At the r²SCAN level, hexagonal Zn3V in P63/mmc shows a net magnetic moment μ of 0.00 μB per atom. According to HSE06, Al2TeSe2 in P1 has a calculated band-gap energy of 2.95 eV. In experiments on TlSbTe2 (R-3m), the density is 7.26 g/cm³. At the GGA-PBEsol level, rhombohedral TlSbTe2 in R3m shows a D_calc of 7.345 g cm⁻³, an average nearest-neighbor distance of 3.122 Å, a unit cell dimension a of 4.347 Å, a lattice constant c of 24.10 Å and an average Tl-site bond length (6 nearest neighbors) of 3.376 Å. According to GGA-PBEsol, monoclinic NiPtTi2 in P21/m has a DOS within ~0.2 eV of EF of 0.920 states/eV per atom. At the MACE-MPA-0+D3(BJ) (machine-learned potential) level, triclinic C18H4Cl4P4S4 in P-1 shows an E_form of 0.07 eV/atom. According to r²SCANh, triclinic FeSeSN3Cl2 in P-1 has a net magnetic moment μ of 0.38 μB per atom. According to r²SCAN, trigonal Th2NAsO in P3m1 has a calculated band-gap energy of 1.18 eV. In experiments on Ta2Sr2O7 (Cmcm), the band gap is 4.6 eV. At the HSE06 level, orthorhombic Ta2Sr2O7 in Cmc21 shows a calculated band-gap energy of 4.40 eV. According to HSE06, tetragonal K2SF2Cl4 in I4/mmm has a volume of 24.1 Å³/atom. According to PET-MAD-S 1.6 (machine-learned potential), Hf3As4 in C2/m (remark: without LO-TO splitting) has a maximum zone-center phonon frequency (no LO-TO splitting) of 258 cm-1. According to rVV10, tetragonal Co5Nb3Ti2 in P4/mmm (on the lattice of Ti2Nb3Ru5) has a net magnetic moment μ of 0.72 μB per atom. At the HSE06+D3 level, triclinic C18H14O2Se2 in P-1 (+3% biaxial strain in the (001) plane, other dimensions held) shows a calculated band-gap energy of 1.49 eV. At the HSE06 level, tetragonal Bi4Pt4Zr2Hf in I-42m (remark: doubtful: two programs disagree under PBEsol) shows a calculated smallest direct gap of 1.109 eV. According to vdW-DF2, orthorhombic PtHfGe in Pnma has an E_form of -0.65 eV/atom. At the HSE06+D3(BJ) level, triclinic C16H4F6P2Se2 in P-1 shows a lowest ω_opt(Γ) (< 0 if imaginary) of 29.24 cm-1. According to r²SCAN, tetragonal SnCoF6 in I4/m (no spin) has a DOS within ~0.4 eV of EF of 0.284 states/eV per atom and a total energy with respect to the ferromagnetically initialised solution of 1279 meV per Co atom.